Calculated properties

Ti3RuZnCd in I4/mmm by hybrid DFT (HSE06) -> volume 16 Å³ per atom
CaSn$_{2}$ in P2$_{1}$/m, #11 by DFT (r2SCAN) -> volume 28 Å³ per atom
MgRuAs in P$\bar{6}$2m, #189 by TM -> volume 15 Å³ per atom
VRh in Cmmm by DFT (r2SCAN) -> volume 13 Å³ per atom [lab value: VRh (P4/mmm): volume 13.58 Å³/atom (diffraction)]
Cd$_{3}$InAlS$_{6}$ in R3m, #160 by r²SCAN+D3(BJ) -> volume 23 Å³ per atom
TiNb$_{2}$CN$_{2}$ in P3m1, #156 by r²SCAN+rVV10 -> volume 11 Å³ per atom
Cd$_{2}$Sc$_{3}$InO$_{8}$ in R$\bar{3}$m, #166, (0001) in-plane biaxial strain of -3.6% by DFT (r2SCAN) -> volume 13 Å³ per atom
GaBP$_{2}$ in P3m1, #156, under uniaxial strain of -1% in the [1$\bar{1}$00] direction by DFT (PBEsol) -> volume 15 Å³ per atom
ω-Fe by r²SCAN-L -> volume 12 Å³ per atom [lab value: Fe (Im-3m): volume 11.84 Å³/atom (diffraction)]
H$_{2}$InIBr$_{4}$ in P1, #1 by HSE06+D3(BJ) -> volume 29 Å³ per atom
MgYZn$_{4}$ in P6/mmm, #191 by DFT (PBEsol) -> volume 18 Å³ per atom
Mg$_{2}$ZnI$_{6}$ in C2/m, #12 by r²SCAN+D3(BJ) -> volume 34 Å³ per atom
Pb$_{4}$Se$_{3}$Te in R3m, #160 by HISS+SOC -> volume 40 Å³ per atom
HfZrCuZn in P4mm, #99 by PET-OMat-S (machine-learned potential) -> volume 18 Å³ per atom
LaIn$_{2}$BiTeS$_{3}$ in Pm, #6 by DFT (PBEsol) -> volume 28 Å³ per atom
Mg$_{4}$IrCu in I422, #97 by AM05 -> volume 18 Å³ per atom